First-principles data

formula	symmetry	experiment	theory	remark	ratio of bulk modulus to shear modulus	P-wave velocity VP [km s⁻¹]	transverse acoustic velocity [km s⁻¹]	mean sound speed [km s⁻¹]	θ_Debye [K]	lower limit of lattice thermal conductivity [W m-1 K-1]
KNd2CuS4	Cmcm, no. 63	-	r²SCAN	-	1.75	4.59	2.61	2.91	297	0.64
MnNb3O6	C2/m	-	r2SCAN+U	-	2.32	7.12	3.73	4.17	545	1.6
CaMg4Au5	P4/mmm, no. 123	-	r²SCAN	metallic, and in good metals electrons carry most of the heat	2.80	3.50	1.72	1.93	217	0.55
Ca8Al3	P-1, no. 2	-	r²SCAN	metallic, and in good metals electrons carry most of the heat	1.39	5.37	3.26	3.60	337	0.65
HfMnB4	Pbam	-	r²SCAN	metallic, and in good metals electrons carry most of the heat	1.16	7.71	4.88	5.37	775	2.3
Tb6RhBr10	P-1	-	r2SCAN+rVV10	-	1.69	2.62	1.51	1.67	159	0.32
HfFeP	P-62m, no. 189	-	r²SCAN	metallic, and in good metals electrons carry most of the heat	1.66	5.64	3.26	3.62	447	1.2
La3Ag4Si4	Immm, no. 71	-	r²SCAN	metallic, and in good metals electrons carry most of the heat	1.89	4.68	2.60	2.90	311	0.71
Ti8NiZn3	P4/mmm	-	r²SCAN	metallic, and in good metals electrons carry most of the heat	2.20	6.04	3.21	3.59	427	1.1
Sr3CaIr2O9	P21/c, no. 14	-	r²SCAN	-	2.31	5.75	3.01	3.37	425	1.2
high-temperature monoclinic BiPO4	-	-	r²SCAN	-	1.68	4.22	2.43	2.70	337	0.89
Sr2AgF8	Immm, no. 71	-	r²SCAN	-	2.11	4.47	2.41	2.69	339	0.93
SrPd2GeAs	I4mm, no. 107	-	r²SCAN	metallic, and in good metals electrons carry most of the heat	2.43	4.30	2.21	2.48	273	0.66
Nb3Zn2N	P4132	-	r²SCAN	metallic, and in good metals electrons carry most of the heat	1.68	6.64	3.83	4.25	523	1.4
Mg3In2S6	R3, no. 146	-	r2SCAN+rVV10	-	2.31	4.49	2.35	2.63	270	0.61
La3Au2Al7	R-3m, no. 166	-	r²SCAN	metallic, and in good metals electrons carry most of the heat	1.64	4.85	2.81	3.12	337	0.76
Pt5AgZn6	Cmmm, no. 65	-	r²SCAN	metallic, and in good metals electrons carry most of the heat	2.72	4.33	2.15	2.41	296	0.81
C16H6O10Ti2	I4122	-	r2SCAN+rVV10	-	3.03	7.20	3.45	3.87	425	1.1
Zr4InPN2	P-6m2	-	r²SCAN	metallic, and in good metals electrons carry most of the heat	1.60	6.53	3.82	4.23	496	1.2
NiIr3	R-3m, no. 166	-	r²SCAN	metallic, and in good metals electrons carry most of the heat	1.68	5.47	3.15	3.50	438	1.2
Sc6GeS4	Cmcm, no. 63	-	r²SCAN	metallic, and in good metals electrons carry most of the heat	2.00	6.54	3.58	3.99	447	1.1
Na2Zn2TeO6	C2/m	-	r²SCAN	-	1.90	5.48	3.05	3.40	442	1.2
Ca2Mn3O8	C2/m, no. 12	-	r2SCAN+U	-	2.22	7.47	3.96	4.43	584	1.7
Ti5C4O	C2/m, no. 12	-	r²SCAN	metallic, and in good metals electrons carry most of the heat	1.33	10.1	6.19	6.83	942	2.7
Ba5PdAg2	C2/c, no. 15	-	r²SCAN	metallic, and in good metals electrons carry most of the heat	2.50	2.27	1.16	1.30	111	0.21
Si clathrate VIII	-	Si (Fd-3m): longitudinal speed of sound 9050 m/s (average value), Debye temperature 645 K (compiled low-temperature limit); Si (cubic, Fd-3m): transverse speed of sound 5.344 km/s (0 K)	r²SCAN	-	1.68	8.59	4.95	5.49	582	1.3
Sr5CaSe6	C2/m, no. 12	-	r2SCAN+rVV10	-	1.51	4.50	2.67	2.95	284	0.57
V3W6Mo2	C2/m	-	r²SCAN	metallic, and in good metals electrons carry most of the heat	2.34	5.51	2.88	3.22	387	1.0
Ti2Se9	P-1	-	r2SCAN+rVV10	-	1.84	2.63	1.48	1.64	166	0.36
NbRh8	I4/mmm, no. 139	-	r²SCAN	metallic, and in good metals electrons carry most of the heat	1.82	6.28	3.53	3.93	485	1.3
Y4GaS2	Cmcm, no. 63	-	r²SCAN	metallic, and in good metals electrons carry most of the heat	1.91	5.24	2.91	3.24	334	0.74
V7Ga3	C2/m, no. 12	-	r²SCAN	metallic, and in good metals electrons carry most of the heat	1.91	5.97	3.32	3.69	456	1.2